Simulation summary

Formula; Space group; System; Functional; Remark; Result; measured
hcp silver; -; -; PBE; -; volume 17.9 Å³/atom; volume = 17.81 Å³/atom (diffraction)
GeSeSnTe(112̄0) surface; R3m; 6.3 Å film; HSE03; -; electron affinity 4.10 eV; -
theta-Al2O3; C2/m; (100) surface, 11.6 Å film; PET-OMAD-S (machine-learned potential); -; surface energy 0.73 J/m2; Al2O3 (phase not stated): mean surface energy = 0.905 J/m² (face)
InGaNAs; R3m; neutral In vacancy, 28-atom cell, from the pure elements; PBE+D3; doubtful: it includes the strain energy of another functional's geometry; formation energy -2.45 eV; -
AlCu; P6̄m2; -; PBE; doubtful: it includes the strain energy of another functional's geometry; formation energy -0.12 eV/atom; AlCu (C2/m): formation enthalpy = -9.8 kcal/mol (298 K)
In₂N₅Sc₂Y; C2/m; -; MACE-MPA-0 (machine-learned potential); -; formation energy -1.00 eV/atom; -
LuOs₂; P6₃/mmc; Ta_{Lu}, 25% Ta; PBEsol; -; "lattice constant a 5.184 Å; lattice constant c 8.583 Å; mean distance from the doped site to its 16 nearest neighbours 3.073 Å; change in volume per atom -2.245 %"; -
GeSi3O8; Cmmm; neutral Ge-on-Si antisite (site 1 of 2), 24-atom cell, from the pure elements; LDA; doubtful: it includes the strain energy of another functional's geometry; formation energy 3.39 eV; -
cesium lead bromide; I4/mcm; -; PET-OMAD-S (machine-learned potential); -; volume 39.1 Å³/atom; CsPbBr3 (Pnma): volume = 39.83 Å³/atom (diffraction)
CN₂Nb₄; I4̄m2; v_{Nb}× (5-fold site), 35-atom cell, from the pure elements; PBEsol; -; formation energy 3.42 eV; -
WMoS2Se2; P-6m2; neutral S interstitial, 24-atom cell, from the pure elements; PET-OMAD-S (machine-learned potential); doubtful: it includes the strain energy of another functional's geometry; formation energy 2.87 eV; -
β-cobalt; -; -; PBEsol; -; net magnetic moment 1.62 μB/atom; saturation moment per atom = 1.7 μB (fcc, approximate value)
Al₄GaSb₅(1 0 0) surface; Imm2; 6.5 Å film; PBEsol; -; electron affinity 4.93 eV; -
WMoO4; -; Ru substituting for Mo in a sheet, 1 in 6; HSE06@PBE; doubtful; computed widest gap near the Fermi level 1.404 eV; -
GeNiPdSi; Pm; Ge_{Pd}× (site 1 of 2), 32-atom cell; PBEsol; -; "mean outward shift of the defect site's first shell of neighbours 0.059 Å; largest shift of a host atom 0.198 Å"; -
In₃O₆Sc; Pc; -; HSE06; -; computed band gap 3.38 eV; -
CuPt-ordered GaInSb₂(112̄0) surface; R3m; 4.5 Å film; PET-OMat-S+D3(BJ) (machine-learned potential); -; surface energy 0.50 J/m2; -
tungsten dioxide; -; (100)-oriented slab, about 10 Å thick; PBEsol; -; "lattice constant a 2.678 Å; lattice constant b 4.966 Å; mean distance to the nearest neighbour 1.937 Å; height between the outermost atoms 10.06 Å"; -
I₂Li₄O; -; v_{Li}× (9-fold site) in a sheet, 28-atom cell; PBEsol; -; "height between the outermost atoms 4.687 Å; largest shift of a host atom 0.150 Å"; -
fcc copper; -; -; PBE+D3(BJ); doubtful; density of states within about 0.4 eV of the Fermi level 0.296 states/eV per atom; -
NbO₄Ti; Imm2; N_{O} (next to 2 Nb and 1 Ti), 25% N; AM05; -; density of states within about 0.4 eV of the Fermi level 0.000 states/eV per atom; -
GaInO₃; -; (100)-oriented slab, about 13 Å thick (on the ordered crystal's own axes); PBEsol; -; "lattice constant a 3.230 Å; lattice constant b 6.015 Å; mean distance to the nearest neighbour 1.907 Å; height between the outermost atoms 10.62 Å"; -
antimony trisulfide; Pnma; -; GLLB-SC; -; mean electron effective mass 0.51 m_e; -
AsLaTe; Pnma; -; PBEsol; -; volume 27.5 Å³/atom; volume = 28.05 Å³/atom (153 K, diffraction)
sodium hexafluorobismuthate; Fm3̄m; -; r²SCAN; doubtful; volume 19.2 Å³/atom; NaBiF6 (R-3): volume = 16.36 Å³/atom (diffraction)
wurtzite cadmium sulfide; P6₃mc; -; HSE06@PBE; -; computed band gap 1.98 eV; band gap = 2.4 eV (295 K)
AgAu; P4/mmm; -; r²SCAN; doubtful; density of states within about 0.2 eV of the Fermi level 0.220 states/eV per atom; -
Cd₂SeTe; P3m1; -; LDA; -; volume 30.5 Å³/atom; -
α-cristobalite germanium dioxide; P4₁2₁2; Fᵢ×, 24-atom cell; PBEsol; -; largest shift of a host atom 0.580 Å; -
barium iron tantalate; P4/mmm; -; HSE06; -; largest spin moment on one atom 4.237 μB; -
HSn₂; -; isolated sheet; PBE+D3(BJ); -; ionization energy 4.57 eV; -
AuNa₅O₂S; P4/mmm; Zn_{Au}, 1 in 4; PBE; doubtful: the moment doesn't fit the electron count, so bands are partly filled on this k-mesh; "net spin moment of the cell 0.558 μB; largest spin moment on one atom 0.041 μB"; -